HSE06 hybrid DFT run on gallium niobate (GaNbO4) (space group #12), biaxial ε∥ = +3%, (010) plane finished: cell volume per atom = 12.8 Å³ per atom; vs experiment: unstrained GaNbO4 (C2): volume = 12.59 Å³/atom (diffraction)
rVV10 run on Bi3GaSe6 (space group R3m) finished: cell volume per atom = 28.1 Å³ per atom
r2SCAN meta-GGA run on TaCu2In (space group #225) finished: cell volume per atom = 15.3 Å³ per atom
r2SCAN meta-GGA run on YTiN2 (space group #166) finished: cell volume per atom = 11.7 Å³ per atom
HSE06 hybrid DFT run on ordered Cd0.2Zn0.8S0.6Te0.4 (space group #160), 2 GPa finished: cell volume per atom = 23.8 Å³ per atom
HSE12s run on Ca2AuAg (space group #123) finished: cell volume per atom = 25.4 Å³ per atom
Stillinger-Weber (force field) run on HgS (space group P63mc) finished: cell volume per atom = 25.1 Å³ per atom; vs experiment: HgS (F-43m): volume = 25.05 Å³/atom (diffraction)
r²SCAN+rVV10 run on molybdenum dichloride dioxide (MoO2Cl2) (space group #9) finished: cell volume per atom = 20.8 Å³ per atom
HSE06 hybrid DFT run on Mg2Zn3SSe4 (space group R3m), +0.8% biaxial strain in the (10-10) plane finished: cell volume per atom = 23.9 Å³ per atom
BEEF-vdW run on HfNbP (space group #189) finished: cell volume per atom = 16.8 Å³ per atom
revTPSS run on Ba2BeN2 (space group #139), -0.75% strain applied along the [100] axis finished: cell volume per atom = 20.3 Å³ per atom
DFT (PBEsol) run on La2Cu (space group #164) finished: cell volume per atom = 28.0 Å³ per atom
DFT (PBEsol) run on Ti3Zn2Ga (space group #123), biaxial ε∥ = +0.75%, (001) plane finished: cell volume per atom = 15.0 Å³ per atom
DFT (PBEsol) run on SrAu2Al3 (space group #191) finished: cell volume per atom = 19.6 Å³ per atom
r2SCAN meta-GGA run on LaGaSiN (space group #129) finished: cell volume per atom = 17.9 Å³ per atom
BEEF-vdW run on ordered WSe1.25Te0.75 (space group #156) finished: cell volume per atom = 24.0 Å³ per atom